Simulation summary

Ge1 O6 Si2 (C2, monoclinic), -0.5% biaxial strain parallel to (001)
functional: PBE
strain energy per atom: 0.309 meV/atom
avg. in-plane stress (+ = tension): -0.379 GPa

Br2 I2 Pb1 Sn1 (Pm, monoclinic), +2.4% biaxial strain parallel to (001)
functional: HSE06@PBE
calculated direct band gap: 2.488 eV

zinc-blende aluminum nitride
functional: rev-vdW-DF2
mean atomic volume: 11 Å3/atom
measured: AlN (P63mc): volume = 10.43 Å³/atom (diffraction)

Eu3Co4Si4 (Immm)
functional: PBE+U
largest on-site spin moment: 6.670 μ_B

ordered Cd0.5Zn0.5Te (R3m, rhombohedral), -2.25% biaxial strain in (0001), no Poisson relaxation
functional: bond-order (force field)
strain energy per atom: 8.850 meV/atom
avg. in-plane stress (+ = tension): -2.225 GPa

ordered Mg0.75Zn0.25O (C2/c, monoclinic)
functional: RPBE
E_form: -2.3 eV/atom

W4MoN5 (P-6m2), +1% uniaxial strain along [0001]
functional: PBE
calculated Eg: 0.0 eV

SnPbS4 (P3m1)
functional: HSE06
calculated Eg: 1.3 eV